First-principles data

According to PET-OMAD-S+D3(BJ) (machine-learned potential), C7H10O5 [P21] (at 3 GPa) (remark: without LO-TO splitting) has a highest zone-center phonon of 3092 cm-1.
According to PET-OMat-S (machine-learned potential), CaPt2ZnGe [P4/nmm] (remark: without LO-TO splitting) has a highest zone-center phonon of 250 cm-1.
According to EAM (force field), FeCo3Ni2 [Cmmm] (remark: without LO-TO splitting) has a highest zone-center phonon of 314 cm-1.
At the PET-OMAD-S (machine-learned potential) level, Cu2Cd3Sn [Cmmm] (remark: without LO-TO splitting) shows a highest zone-center phonon of 159 cm-1.
At the rVV10 level, C2H6N10O2 [P-1] (at 4 GPa) (remark: without LO-TO splitting) shows a highest zone-center phonon of 3035 cm-1.
According to PET-OMat-S (machine-learned potential), VRu8 [I4/mmm] (remark: without LO-TO splitting) has a highest zone-center phonon of 222 cm-1.
According to DFT (PBEsol), a two-dimensional structure of SnS2 (tin(IV) sulfide) (ε_biax = +2.4% in plane) (remark: without LO-TO splitting) has a highest zone-center phonon of 339 cm-1.
At the PET-OMAD-S (machine-learned potential) level, YSc2Sb3 [I4/mmm] (remark: without LO-TO splitting) shows a highest zone-center phonon of 206 cm-1.
According to DFT (LDA), B20 iron monosilicide (remark: without LO-TO splitting) has a highest zone-center phonon of 489 cm-1. In the lab, FeSi (P213) shows a highest zone-centre phonon of 454 cm⁻¹ (cubic B20, single crystal, 4 K, far-infrared reflectivity).
At the DFT (PBEsol) level, V2PdCu [P4/mmm] (remark: without LO-TO splitting) shows a highest zone-center phonon of 264 cm-1.
According to MACE-MPA-0+D3(BJ) (machine-learned potential), C2H6Hg2O6S2 [C2/c] (at 1.5 GPa) (remark: without LO-TO splitting) has a highest zone-center phonon of 3100 cm-1.
According to MACE-MPA-0 (machine-learned potential), Ti2SiWC4 [P3m1] (remark: without LO-TO splitting) has a highest zone-center phonon of 557 cm-1.
At the SevenNet-0 (machine-learned potential) level, YAgSe2 [R-3m] (remark: without LO-TO splitting) shows a highest zone-center phonon of 171 cm-1.
According to SevenNet-l3i5 (machine-learned potential), NiAl2Cu3 [Pmmm] (remark: without LO-TO splitting) has a highest zone-center phonon of 305 cm-1.
At the MACE-MPA-0 (machine-learned potential) level, Hf2TaWCr8 [P-4m2] (remark: without LO-TO splitting) shows a highest zone-center phonon of 291 cm-1.
At the PET-OMAD-S (machine-learned potential) level, ordered Mg0.5Zn0.5Se [Pmc21] (remark: without LO-TO splitting) shows a highest zone-center phonon of 287 cm-1.
According to DFT (PBEsol), In4GaP4Sb [Imm2] (remark: without LO-TO splitting) has a highest zone-center phonon of 325 cm-1.
At the hybrid DFT (HSE06) level, Pd2NiSn [P4/mmm] (remark: without LO-TO splitting) shows a highest zone-center phonon of 217 cm-1.
According to MACE-MPA-0 (machine-learned potential), TaV3O8 [R-3] (remark: doubtful: it relaxed to a cell whose proportions differ from the given one's by over 8%; without LO-TO splitting) has a highest zone-center phonon of 638 cm-1.
At the DFT (PBEsol) level, Rh3Ni5 [I-4m2] (remark: without LO-TO splitting) shows a highest zone-center phonon of 267 cm-1.
According to DFT (LDA), Y6FeAs2 [P-62m] (remark: without LO-TO splitting) has a highest zone-center phonon of 195 cm-1.
At the PET-OMat-S (machine-learned potential) level, Hf6TlGaN [F-43m] (remark: without LO-TO splitting) shows a highest zone-center phonon of 477 cm-1.
At the MEAM (force field) level, Mn3Fe3Co2Ni2 [P4mm] (remark: without LO-TO splitting) shows a highest zone-center phonon of 264 cm-1.
According to DFT (PBEsol), YGa12 [Fm-3m] (remark: without LO-TO splitting) has a highest zone-center phonon of 313 cm-1.